Computed values

formula; method; cell volume per atom [Å^3/atom]; experimental value
tetragonal scheelite bismuth orthovanadate; CAM-B3LYP; 12.7; BiVO4 (Pbcn): volume = 13.46 Å³/atom (diffraction)